First-principles data

According to DFT (r2SCAN), Ca3NiO4F (space group I4/mcm) has a total magnetic moment per atom of 0.00 μB/atom. At the PBE+U level, LiMn3Ni4O12 (space group No. 204) shows a total magnetic moment per atom of 0.70 μB/atom. According to DFT-PBE, MnW2Si (space group No. 225) (remark: not the ground state) has a total magnetic moment per atom of 0.38 μB/atom. According to DFT (LDA), Ca2TiVO6 (space group No. 123) (at 6 GPa) (remark: doubtful) has a total magnetic moment per atom of 0.00 μB/atom. According to DFT (r2SCAN), CuCo (space group P3m1) has a total magnetic moment per atom of 0.89 μB/atom. According to DFT (LDA), KTiPI (space group No. 160) has a total magnetic moment per atom of 0.25 μB/atom. According to DFT-PBE, TiW (space group No. 123) (remark: doubtful) has a total magnetic moment per atom of 0.17 μB/atom. According to DFT (r2SCAN), VSn3S8 (space group No. 10) has a total magnetic moment per atom of 0.08 μB/atom. At the PBE+U level, Rb2Fe2O3F2 (space group C2/m) shows a total magnetic moment per atom of 0.00 μB/atom. At the revPBE level, VNbO4 (space group No. 44) shows a total magnetic moment per atom of 0.33 μB/atom. According to RPBE, Ca2CuFeO4 (space group No. 123) has a total magnetic moment per atom of 0.42 μB/atom. According to DFT-PBE, Cr2AlNbS6 (space group No. 146) has a total magnetic moment per atom of 0.40 μB/atom. When unstrained MnPt3 (Cu3Au type, Pm-3m) is measured, the saturation moment per atom is 1.03 μB (77 K). At the DFT-PBEsol level, MnPt3 (space group No. 221) (on the lattice of MnCo3) shows a total magnetic moment per atom of 0.00 μB/atom. At the DFT (LDA) level, MnFe3Pt2Pd2 (space group No. 47) (+2.4% uniaxial strain along [100]) shows a total magnetic moment per atom of 1.60 μB/atom. At the DFT-PBEsol level, Fe8Co5Ni3 (space group P2/m) (-1.6% biaxial strain in the (001) plane) shows a total magnetic moment per atom of 2.06 μB/atom. At the HSE03 level, lithium hexafluoromanganate(IV) (space group No. 163) shows a total magnetic moment per atom of 0.33 μB/atom. According to DFT-PBEsol, Fe2RhAl (space group No. 123) has a total magnetic moment per atom of 1.11 μB/atom. As measured, Fe0.5Ni0.5 (alloy, Fm-3m) has a saturation moment per atom of 1.65 μB (magnetisation). According to DFT-PBEsol, L10 NiFe has a total magnetic moment per atom of 1.63 μB/atom. At the DFT-PBE level, Pb2FeNbO6 (space group No. 123) (+1.2% biaxial strain in the (001) plane) (remark: not the ground state) shows a total magnetic moment per atom of 0.41 μB/atom. According to DFT (r2SCAN), InCr3Ga2O9 (space group No. 63) has a total magnetic moment per atom of 0.60 μB/atom. According to DFT-PBE, Lu2FeGa8 (space group P4/mmm) has a total magnetic moment per atom of 0.00 μB/atom. At the DFT (LDA) level, ScCrH2 (space group No. 47) shows a total magnetic moment per atom of 0.55 μB/atom. At the DFT (r2SCAN) level, OsFe2Pt (space group No. 123) shows a total magnetic moment per atom of 0.00 μB/atom. According to TPSS, Hf3V2CN4 (space group No. 160) (remark: doubtful) has a total magnetic moment per atom of 0.04 μB/atom.